{"formula": "tetragonal CsAuBr3 perovskite", "sg": "I4/mmm", "xc": "DFT-HSE06", "atomic volume [Å3/atom]": 37.1}
{"formula": "C49 ZrSi2", "xc": "DFT-PBEsol", "atomic volume [Å3/atom]": 16.3, "experiment": "volume = 16.71 Å³/atom (diffraction)"}
{"formula": "hcp Sc", "sg": "P63/mmc", "xc": "DFT-PBE", "shear modulus (isotropic average) [GPa]": 32.0, "Young's modulus of a randomly oriented polycrystal [GPa]": 80.4, "Poisson's ratio (polycrystalline average)": 0.254, "c11 [GPa]": 101, "c12 [GPa]": 37.8, "c13 [GPa]": 28.1, "experiment": "shear modulus = 29.7 GPa (α), Young's modulus = 75.2 GPa (298 K), Poisson's ratio = 0.279 (hcp, α, 298 K), C11 = 99.3 GPa (hcp, single crystal, 298 K), C12 = 39.7 GPa (hcp, 300 K), C13 = 29.4 GPa (single crystal)"}
{"formula": "lacunar spinel GaV4S8", "sg": "F-43m", "xc": "optB88-vdW", "atomic volume [Å3/atom]": 17.7, "experiment": "volume = 17.34 Å³/atom (diffraction)"}